Calculated properties

crystal & symmetry & system & method & remark & result & observed \\
\hline
wurtzite CdTe & P63mc & -1% biaxial strain in the (0001) plane & Stillinger-Weber (force field) & - & lowest Γ-point phonon frequency excluding acoustic modes (imaginary reported as negative) 53.45 1/cm & - \\
ordered Si$_{0.5}$Ge$_{2.5}$N$_4$ & Pm, no. 6 & +1.5% uniaxial strain along [001] & PET-OMat-S (machine-learned potential) & - & lowest Γ-point phonon frequency excluding acoustic modes (imaginary reported as negative) 114.6 1/cm & - \\
w-boron nitride & P6$_3$mc, no. 186 & +1% biaxial strain in the (11-20) plane & PBEsol & - & lowest Γ-point phonon frequency excluding acoustic modes (imaginary reported as negative) 465.8 1/cm; average high-frequency dielectric constant 4.666 & unstrained BN (zincblende, F-43m): electronic permittivity = 4.5 \\
wurtzite SiGe & P63mc & -1.6% biaxial strain in the (0001) plane & GFN1-xTB (tight binding) & - & lowest Γ-point phonon frequency excluding acoustic modes (imaginary reported as negative) 60.76 1/cm & - \\
wurtzite InSb & P63mc & +1% biaxial strain in the (0001) plane & PET-OMAD-S (machine-learned potential) & - & lowest Γ-point phonon frequency excluding acoustic modes (imaginary reported as negative) 34.02 1/cm & - \\
SnC$_7$ (tin carbide) & R3, no. 146 & - & PBE & - & lowest Γ-point phonon frequency excluding acoustic modes (imaginary reported as negative) -236.8 1/cm & - \\
tungsten mononitride & P6$_3$mc, no. 186 & - & PBEsol & - & lowest Γ-point phonon frequency excluding acoustic modes (imaginary reported as negative) 84.30 1/cm & - \\
NaScO$_2$ (sodium scandium oxide) & I4$_1$/amd, no. 141 & at 6 GPa & PBEsol & - & lowest Γ-point phonon frequency excluding acoustic modes (imaginary reported as negative) 152.1 1/cm; average high-frequency dielectric constant 4.240; long-wavelength index of refraction (isotropic average) 2.059; birefringence Δn (n$_e$ − n$_o$) 0.004 & - \\
SnWO5 & Pmm2 & - & CHGNet 0.3.0 (machine-learned potential) & doubtful & lowest Γ-point phonon frequency excluding acoustic modes (imaginary reported as negative) 42.58 1/cm & - \\
AlNbC$_2$ (aluminum niobium carbide) & P6$_3$mc, no. 186 & - & PBEsol & - & lowest Γ-point phonon frequency excluding acoustic modes (imaginary reported as negative) 101.5 1/cm & - \\
Co-Cu compound CoCu & P4/nmm, no. 129 & - & PET-OMat-S (machine-learned potential) & - & lowest Γ-point phonon frequency excluding acoustic modes (imaginary reported as negative) 131.5 1/cm & - \\
CuPt-ordered InGaAs2 & R3m & - & WC & - & lowest Γ-point phonon frequency excluding acoustic modes (imaginary reported as negative) 47.07 1/cm & - \\
Bi$_3$SbS$_6$ & R3m, no. 160 & - & LDA & - & lowest Γ-point phonon frequency excluding acoustic modes (imaginary reported as negative) 23.87 1/cm & - \\
TiHfCN & P4/mmm, no. 123 & +1.5% biaxial strain in the (001) plane & MACE-MPA-0 (machine-learned potential) & - & lowest Γ-point phonon frequency excluding acoustic modes (imaginary reported as negative) 174.7 1/cm & - \\
In$_3$PAsSb & Imm2, no. 44 & - & r2SCAN & - & lowest Γ-point phonon frequency excluding acoustic modes (imaginary reported as negative) 41.21 1/cm & - \\
2H-carborundum & P6$_3$mc, no. 186 & +1.5% shear strain between [1-100] and [0001] & PBEsol & - & lowest Γ-point phonon frequency excluding acoustic modes (imaginary reported as negative) 253.3 1/cm; average high-frequency dielectric constant 7.160; long-wavelength index of refraction (isotropic average) 2.676 & unstrained SiC (2H, P63mc): refractive index = 2.6686 (at 500 nm); unstrained SiC (P63mc): electronic permittivity = 6.51 (in the basal plane, long-wavelength limit of Cauchy fit to measured indices) \\
Cu$_2$InScO$_4$ (copper indium scandium oxide) & P-3m1, no. 164 & - & SevenNet-l3i5 (machine-learned potential) & - & lowest Γ-point phonon frequency excluding acoustic modes (imaginary reported as negative) 45.09 1/cm & - \\
Mn3PtNi2Sb3 & P3m1 & - & SevenNet-0 (machine-learned potential) & - & lowest Γ-point phonon frequency excluding acoustic modes (imaginary reported as negative) 41.80 1/cm & - \\
zinc germanium dinitride & R3m, no. 160 & - & revPBE+D3(BJ) & - & lowest Γ-point phonon frequency excluding acoustic modes (imaginary reported as negative) 116.6 1/cm & - \\
CoPdSi$_2$Ge$_2$ & R-3m, no. 166 & - & PET-OMat-S (machine-learned potential) & - & lowest Γ-point phonon frequency excluding acoustic modes (imaginary reported as negative) 76.80 1/cm & - \\
SrAl$_2$ZrO$_6$ (strontium aluminum zirconium oxide) & R32, no. 155 & - & SevenNet-0 (machine-learned potential) & - & lowest Γ-point phonon frequency excluding acoustic modes (imaginary reported as negative) -220.9 1/cm & - \\
BiCuSeO & P4/nmm, no. 129 & - & LDA & - & lowest Γ-point phonon frequency excluding acoustic modes (imaginary reported as negative) 60.43 1/cm & - \\
Th2Pd & I4/mcm & on the lattice of Th2Cu & r2SCAN & - & lowest Γ-point phonon frequency excluding acoustic modes (imaginary reported as negative) 64.40 1/cm & - \\
Ni$_6$MoSi$_6$ (nickel molybdenum silicide) & P6/mmm, no. 191 & +2.4% biaxial strain in the (0001) plane, other dimensions held & MACE-MPA-0 (machine-learned potential) & - & lowest Γ-point phonon frequency excluding acoustic modes (imaginary reported as negative) -62.77 1/cm & - \\